Calculated properties

wurtzite indium nitride (space group P6₃mc), biaxially strained by -2% in the (101̄0) plane | DFT (PBE) | unit-cell parameter c 5.675 angstrom | theoretical density 6.802 g cm⁻³ | mean nearest-neighbour distance 2.169 angstrom | shortest In nearest-neighbour distance 2.169 angstrom | longest In–neighbour distance in the first coordination sphere 2.174 angstrom | relative change in the (101̄0) interplanar spacing 1.744 %; vs experiment: unstrained InN (P63mc): a = 3.533, c = 5.693 Å (300 K), density 6.81 g/cm³ (298 K)
alpha-tungsten trioxide (space group P4/ncc), biaxially strained by -1.5% in the (100) plane | DFT (PBE) | unit-cell parameter c 7.850 angstrom | theoretical density 6.966 g cm⁻³ | mean nearest-neighbour distance 1.842 angstrom | shortest O nearest-neighbour distance 1.775 angstrom | longest O–neighbour distance in the first coordination sphere 1.916 angstrom | relative change in the (100) interplanar spacing 0.239 %; vs experiment: unstrained WO3 (P21/c): density 7.16 g/cm³ (crystalline, approximate); unstrained WO3 (P4/ncc): a = 5.288, c = 7.863 Å (diffraction)
NbTaAg₂O₆ (space group R3), biaxially strained by +2% in the (112̄0) plane | DFT (PBE) | unit-cell parameter c 14.26 angstrom | theoretical density 7.610 g cm⁻³ | mean nearest-neighbour distance 2.017 angstrom | shortest O nearest-neighbour distance 1.890 angstrom | longest O–neighbour distance in the first coordination sphere 2.227 angstrom | relative change in the (112̄0) interplanar spacing -1.906 %
defect chalcopyrite HgAl2Se4 (space group I-4), -3% biaxial strain in the (110) plane | DFT (PBEsol) | unit-cell parameter c 10.46 angstrom | theoretical density 5.546 g cm⁻³ | mean nearest-neighbour distance 2.424 angstrom | shortest Se nearest-neighbour distance 2.383 angstrom | longest Se–neighbour distance in the first coordination sphere 2.650 angstrom | relative change in the (110) interplanar spacing 2.333 %; vs experiment: HgAl2Se4 (spinel, Fd-3m): density 6.06 g/cm³ (metastable high-pressure phase, X-ray density); unstrained HgAl2Se4 (I-4): c = 10.74 Å
Sn₂Pd₂Eu (space group P4/nmm), biaxially strained by -1.5% in the (100) plane | DFT (PBEsol) | unit-cell parameter c 10.53 angstrom | theoretical density 9.218 g cm⁻³ | mean nearest-neighbour distance 2.754 angstrom | shortest Eu nearest-neighbour distance 3.379 angstrom | longest Eu–neighbour distance in the first coordination sphere 3.563 angstrom | relative change in the (100) interplanar spacing 1.656 %; vs experiment: unstrained Sn2Pd2Eu (P4/nmm): a = 4.624, c = 10.458 Å (single crystal, single-crystal X-ray diffraction)
NbCuKN₂ (space group P4̄m2), biaxially strained by -0.8% in the (100) plane | DFT (PBEsol) | unit-cell parameter c 6.174 angstrom | theoretical density 4.478 g cm⁻³ | mean nearest-neighbour distance 2.203 angstrom | shortest K nearest-neighbour distance 2.822 angstrom | longest K–neighbour distance in the first coordination sphere 3.093 angstrom | relative change in the (100) interplanar spacing 0.593 %
rhombohedral perovskite rubidium germanium iodide, biaxially strained by -3% in the (101̄0) plane | DFT (PBEsol) | unit-cell parameter c 9.792 angstrom | theoretical density 4.719 g cm⁻³ | relative change in the (101̄0) interplanar spacing 2.529 %
Ni₂Co₃Si₁₀ (space group R3̄m), biaxially strained by -4.5% in the (112̄0) plane | DFT-LDA | unit-cell parameter c 43.92 angstrom | theoretical density 5.430 g cm⁻³ | mean nearest-neighbour distance 2.201 angstrom | shortest Si nearest-neighbour distance 2.179 angstrom | longest Si–neighbour distance in the first coordination sphere 2.645 angstrom | relative change in the (112̄0) interplanar spacing 3.467 %
MnFePd3Ni3 (space group P-4m2), -1.6% biaxial strain in the (100) plane | DFT (PBEsol) | unit-cell parameter c 7.286 angstrom | theoretical density 10.18 g cm⁻³ | mean nearest-neighbour distance 2.517 angstrom | shortest Mn nearest-neighbour distance 2.606 angstrom | longest Mn–neighbour distance in the first coordination sphere 2.712 angstrom | relative change in the (100) interplanar spacing 1.926 %
barium triselenide (space group P4̄2₁m), +1.5% uniaxial strain parallel to [100] | DFT (PBEsol) | unit-cell parameter c 4.122 angstrom | theoretical density 5.741 g cm⁻³ | mean nearest-neighbour distance 2.629 angstrom | shortest Ba nearest-neighbour distance 3.311 angstrom | longest Ba–neighbour distance in the first coordination sphere 4.122 angstrom | average strain perpendicular to the loading direction -0.525 %; vs experiment: unstrained BaSe3 (BaS3 type, P-421m): a = 7.28, c = 4.25 Å (X-ray powder diffraction), density 5.52 g/cm³ (X-ray powder diffraction)
InSc₄Y₂N₇ (space group R3m), biaxially strained by +1% in the (112̄0) plane | DFT (PBE) | unit-cell parameter c 56.73 angstrom | theoretical density 5.271 g cm⁻³ | mean nearest-neighbour distance 2.322 angstrom | shortest N nearest-neighbour distance 2.273 angstrom | longest N–neighbour distance in the first coordination sphere 2.423 angstrom | relative change in the (112̄0) interplanar spacing -0.509 %
tetragonal strontium hafnate, +0.75% uniaxial strain parallel to [100] | DFT (PBE) | unit-cell parameter c 8.314 angstrom | theoretical density 7.474 g cm⁻³ | mean nearest-neighbour distance 2.196 angstrom | shortest Sr nearest-neighbour distance 2.641 angstrom | longest Sr–neighbour distance in the first coordination sphere 2.911 angstrom | average strain perpendicular to the loading direction -0.174 %; vs experiment: unstrained SrHfO3 (orthorhombic perovskite, Pnma): density 7.6 g/cm³
cadmium chloride (space group R3̄m), +1.5% uniaxial strain parallel to [11̄00] | PBE+D3(BJ) | unit-cell parameter c 17.38 angstrom | theoretical density 4.037 g cm⁻³ | mean nearest-neighbour distance 2.651 angstrom | shortest Cd nearest-neighbour distance 2.651 angstrom | longest Cd–neighbour distance in the first coordination sphere 2.674 angstrom | average strain perpendicular to the loading direction -0.492 %; vs experiment: unstrained CdCl2 (CdCl2 type, R-3m): a = 3.85, c = 17.46 Å; unstrained CdCl2 (R-3m): density 4.08 g/cm³
CuPt₂Co (space group R3m) | DFT (PBEsol) (remark: doubtful) | unit-cell parameter c 25.69 angstrom
SnCdCu₂O₄ (space group P3̄m1), biaxially strained by -0.5% in the (101̄0) plane | DFT (PBEsol) | unit-cell parameter c 11.43 angstrom | theoretical density 6.080 g cm⁻³ | mean nearest-neighbour distance 1.895 angstrom | shortest Cd nearest-neighbour distance 2.262 angstrom | longest Cd–neighbour distance in the first coordination sphere 2.271 angstrom | relative change in the (101̄0) interplanar spacing 0.607 %
GeSiO4 (space group P321), +2% uniaxial strain along [0001] | DFT (PBEsol) (remark: doubtful) | unit-cell parameter c 9.156 angstrom | mean nearest-neighbour distance 1.685 angstrom